Experiment gives RbBe2BO3F2 (R32) an optical gap of 8.18 eV (UV absorption edge). We ran GGA-PBE on RbBe2BO3F2 (R32) and found that its computed min. direct gap is 5.922 eV. We ran r²SCANh on TiCoBi (F-43m) (on the lattice of ZrCoBi) and found that its computed min. direct gap is 2.050 eV and its largest local spin magnetic moment μ<sub>spin</sub> is 0.000 Bohr magnetons. When NaSbBr2Cl2 (Pm) (+3% biaxial strain in the (100) plane, other dimensions held) is calculated with PBE0@PBE, the computed min. direct gap is 3.653 eV. We ran GFN1-xTB (tight binding) on Mo<sub>2</sub>S<sub>3</sub>Se (#8) (remark: doubtful: it relaxed to a cell whose proportions differ from the given one's by over 8%) and found that its computed min. direct gap is 1.351 eV. We ran GGA-PBE on n = 2 Ruddlesden–Popper Ti<sub>2</sub>Sr<sub>3</sub>O<sub>7</sub> and found that its computed min. direct gap is 2.211 eV. When sodium lutetium titanium oxide (NaLuTi<sub>2</sub>O<sub>6</sub>) (#38) is calculated with HSE, the computed min. direct gap is 4.503 eV. When SrSnZr2O6 (Pmm2) is calculated with PW91, the computed min. direct gap is 3.057 eV. We ran DFT-LDA on BaLiTeF (P4/nmm) and found that its computed min. direct gap is 2.496 eV. We ran GGA-PBEsol on a 2D form of tin platinum selenide (SnPtSe<sub>4</sub>) and found that its computed min. direct gap is 1.271 eV. Experiment gives GaCuSSe (I-42d) at ambient pressure an optical gap of 1.92 eV (absorption). When GaCuSSe (#9) (pressurized to 8 GPa) is calculated with GGA-PBEsol, the computed min. direct gap is 0.901 eV. We ran GGA-PBE on Ga<sub>4</sub>InAlP<sub>4</sub>As<sub>2</sub> (#8) and found that its computed min. direct gap is 1.260 eV. When MgH<sub>2</sub>MoO<sub>5</sub> (#2) is calculated with DFT-LDA, the computed min. direct gap is 3.965 eV. When gallium aluminum arsenide (Ga<sub>2</sub>AlAs<sub>3</sub>) (#156) is calculated with GW (G0W0 from PBE), the computed min. direct gap is 1.253 eV. In experiments on SnO2 (P42/mnm), the band gap is 3.6 eV (bulk). We ran GGA-PBEsol on tin oxide (SnO<sub>2</sub>) (#137) and found that its computed min. direct gap is 1.030 eV. We ran PBE0@PBE on Si2N2O (Cmc21) (-1.2% uniaxial strain along [010]) and found that its computed min. direct gap is 7.170 eV. When rubidium tin fluoride (Rb<sub>2</sub>SnF<sub>6</sub>) (#147) ([0001]–[1-100] shear strain: +5.4%) is calculated with GGA-PBE, the computed min. direct gap is 5.207 eV.